Crystal & Symmetry & System & measured & Method & Result \\
\hline
RbKLi$_{2}$Se$_{2}$ & P4mm & ε$_{biax}$ = -3% in the (110) plane & - & r2SCAN+D3(BJ) & volume 23.6 Å³ per atom \\
dimagnesium silicate & P$\bar{3}$m1 & ε$_{biax}$ = +2% in the (0001) plane & unstrained Mg2SiO4 (Pnma): volume = 10.37 Å³/atom (295 K, diffraction) & r2SCAN+D3(BJ)-ATM & volume 10.7 Å³ per atom \\
nickel monoboride & I4$_{1}$/amd & - & NiB (Cmcm): formation enthalpy = -46 kJ/mol, or -0.2384 eV/atom (quoted from thermochemical reference data) & rev-vdW-DF2 & formation energy -0.23 eV per atom \\
AlB2-type HfB2 & P6/mmm & +2.25% biaxial strain in the (10-10) plane & - & PET-MAD-S 1.6 (machine-learned potential) & lowest optical phonon at the zone centre (negative if imaginary) 385.2 cm⁻¹ \\
Zn2RhCu & P4mm & - & - & DFT-PBEsol & volume 12.9 Å³ per atom \\
CaGeTe$_{2}$ & Pm & - & - & evGW0@PBEsol & calculated band gap 1.27 eV \\
Cu$_{2}$ZnSiO$_{4}$ & I$\bar{4}$ & - & - & SevenNet-l3i5 (machine-learned potential) & lowest optical phonon at the zone centre (negative if imaginary) -94.09 cm⁻¹ \\
delta-Pd$_{2}$Al$_{3}$ & - & at p = 1.5 GPa & - & TM & volume 15.6 Å³ per atom \\
Cu$_{5}$AuIn$_{2}$ & I4/mmm & - & - & optB88-vdW & formation energy 0.03 eV per atom \\
Co2P2SeS & P21 & - & - & DFT-PBEsol & transverse speed of sound in a polycrystal 4.609 km/s; elastic Debye temperature 637.8 K \\
Mg$_{2}$Nb$_{2}$O$_{7}$ & C2/m & - & - & PET-OMAD-S (machine-learned potential) & volume 13.5 Å³ per atom \\
K$_{2}$LaYO$_{4}$ & P2/m & [010], [001] shear strain component = +2.25% & - & DFT-PBEsol & energy relative to the unstrained cell 0.873 meV/atom; shear stress 0.733 GPa \\